{"compound": "trigonal MgZnO₂", "space_group": "No. 156", "system": "(101̄0) biaxial strain, ε = -2%", "method": "r²SCAN", "effective mass of electrons [m_e]": 0.33}
{"compound": "monoclinic NbWN₂Br₂", "space_group": "No. 8", "method": "PBE+D3(BJ)", "ΔEf [eV/atom]": -0.40}
{"compound": "monoclinic PtCuAl₂", "space_group": "No. 8", "method": "PBEsol", "electronic density of states near the Fermi level (within about 0.2 eV) [states/eV per atom]": 0.261, "average band velocity magnitude at EF [10⁵ m/s]": 7.803, "intraband plasma frequency ωp (isotropic average) [eV]": 5.963, "directionally averaged resistivity–mean free path product [10⁻¹⁶ Ω m²]": 13.17}
{"compound": "YZrS2", "space_group": "R-3m", "system": "at 3 GPa", "method": "WC", "electronic density of states near the Fermi level (within about 0.2 eV) [states/eV per atom]": 0.467, "average band velocity magnitude at EF [10⁵ m/s]": 7.397}
{"compound": "HfWS3Se", "space_group": "P3m1", "method": "vdW-DF-cx", "N(EF) [states/eV per atom]": 0.249}
{"compound": "hexagonal ScV₂N₂Br", "space_group": "No. 187", "method": "PBE", "lattice parameter a [angstrom]": 3.122, "c lattice constant [angstrom]": 9.390, "ρ_calc [g/cc]": 5.338, "average nearest-neighbor distance ⟨dNN⟩ [angstrom]": 2.118}
{"compound": "monoclinic Bi₅Sb₃Se₁₂", "space_group": "No. 6", "method": "HSE06@PBE", "theoretical bandgap energy [eV]": 1.39}
{"compound": "rhombohedral GeSiC₂", "space_group": "No. 160", "method": "PBE+D3(BJ)", "theoretical direct gap Eg,dir [eV]": 1.459}
{"compound": "trigonal W₄S₇Te", "space_group": "No. 156", "method": "PBE+D3(BJ)", "hole eff. mass (directional harmonic avg.) [m_e]": 0.944}
{"compound": "tetragonal NaS₂", "space_group": "No. 122", "method": "PBE+D3(BJ)", "average volume per atom [Å3/atom]": 21.4, "measured": "volume = 22.62 Å³/atom (diffraction)"}
{"compound": "L12 LiAl₃", "method": "PBEsol+D3(BJ)", "average volume per atom [Å3/atom]": 15.5}
{"compound": "hcp Cu", "system": "(112̄0) biaxial strain, ε∥ = +2.4%, ε⊥ = 0", "method": "ADP (force field)", "E_strained − E_unstrained [meV per atom]": 11.78, "mean biaxial stress (tension positive) [GPa]": 6.338}
{"compound": "PtCu4", "space_group": "R-3m", "method": "MEAM (force field)", "average volume per atom [Å3/atom]": 12.7}
{"compound": "WMoS₃Se", "system": "sheet, uniaxially strained in-plane by -0.8%, normal to a shortest lattice vector", "method": "PBE0@PBE", "remark": "doubtful", "ionization potential (IP) [eV]": 6.43}
{"compound": "hexagonal AlBNAs", "space_group": "No. 187", "method": "PBE+D3(BJ)", "ΔEf [eV/atom]": -0.17}
{"compound": "Nb2C", "space_group": "P-3m1", "system": "+1% biaxial strain in the (0001) plane", "method": "r²SCAN", "average volume per atom [Å3/atom]": 14.3}
{"compound": "trigonal In₄Ga₄S₃Se₅", "space_group": "No. 156", "method": "PBE+D3(BJ)", "ΔEf [eV/atom]": -0.53}
{"compound": "hexagonal CdSe", "system": "(0001) biaxial strain, ε = -1.2%", "method": "PBE+D3(BJ)", "effective mass of electrons [m_e]": 0.07, "measured": "unstrained CdSe (P63mc): electron mass = 0.13 m_e (at Γ)"}
{"compound": "bct In", "method": "PBEsol", "electronic density of states near the Fermi level (within about 0.2 eV) [states/eV per atom]": 0.448, "average band velocity magnitude at EF [10⁵ m/s]": 15.12}
{"compound": "Ga3AlP4", "space_group": "Cm", "system": "+3% biaxial strain in the (001) plane", "method": "MS2", "effective mass of electrons [m_e]": 0.29}
{"compound": "tetragonal HfZrTi₂O₈", "space_group": "No. 115", "system": "(110) biaxial strain, ε∥ = -2.4%, ε⊥ = 0", "method": "AM05", "E_strained − E_unstrained [meV per atom]": 18.18, "mean biaxial stress (tension positive) [GPa]": -10.06}
{"compound": "tetragonal NaFeAs", "space_group": "No. 129", "system": "(001) biaxial strain, ε = -1.2%", "method": "PBEsol", "electronic density of states near the Fermi level (within about 0.2 eV) [states/eV per atom]": 0.520, "E_strained − E_unstrained [meV per atom]": 2.151, "mean biaxial stress (tension positive) [GPa]": -1.629}
{"compound": "tetragonal HfSiSe₄", "space_group": "No. 115", "method": "PW91", "electronic density of states near the Fermi level (within about 0.2 eV) [states/eV per atom]": 0.173}
{"compound": "trigonal Cu₆SeS₅", "space_group": "No. 156", "system": "under an applied pressure of 4.5 GPa", "method": "r2SCAN+SOC", "electronic density of states near the Fermi level (within about 0.4 eV) [states/eV per atom]": 0.306}
{"compound": "InN", "system": "(0001) biaxial strain, ε = +0.75%", "method": "PBEsol", "lattice parameter a [angstrom]": 3.565, "c lattice constant [angstrom]": 5.681, "ρ_calc [g/cc]": 6.841, "average nearest-neighbor distance ⟨dNN⟩ [angstrom]": 2.165, "minimum first-shell distance around In [angstrom]": 2.165, "largest In–ligand distance in the first coordination shell [angstrom]": 2.170, "measured": "unstrained InN (wurtzite, P63mc): a = 3.54, c = 5.74 Å, density = 6810 kg/m³ (300 K)"}
{"compound": "monoclinic LaTaO₄", "space_group": "No. 13", "system": "ε_[001] = +1%, uniaxial", "method": "WC", "effective mass of electrons [m_e]": 1.59}
{"compound": "SrTiO3", "space_group": "R3m", "system": "+1.5% biaxial strain in the (11-20) plane", "method": "PBE", "average volume per atom [Å3/atom]": 12.6, "measured": "unstrained SrTiO3 (Pm-3m): volume = 11.85 Å³/atom (diffraction)"}
{"compound": "trigonal Hf₂WMo₃N₆", "space_group": "No. 156", "system": "under an applied pressure of 3 GPa", "method": "PBEsol", "average volume per atom [Å3/atom]": 10.3}
{"compound": "LuPb2TaO6", "space_group": "R3", "method": "LDA", "hole eff. mass (directional harmonic avg.) [m_e]": 1.117}
{"compound": "BiTeCl", "system": "sheet", "method": "PBEsol", "lattice parameter a [angstrom]": 4.215, "average nearest-neighbor distance ⟨dNN⟩ [angstrom]": 2.945, "thickness between the outermost atoms [angstrom]": 3.370, "minimum first-shell distance around Te [angstrom]": 3.010, "largest Te–ligand distance in the first coordination shell [angstrom]": 3.010}
{"compound": "rhombohedral Ga₅ScN₆", "space_group": "No. 146", "method": "PBEsol", "ΔEf [eV/atom]": -0.75}
{"compound": "tetragonal LiSnS₃", "space_group": "No. 99", "method": "r²SCAN", "electronic density of states near the Fermi level (within about 0.2 eV) [states/eV per atom]": 0.356}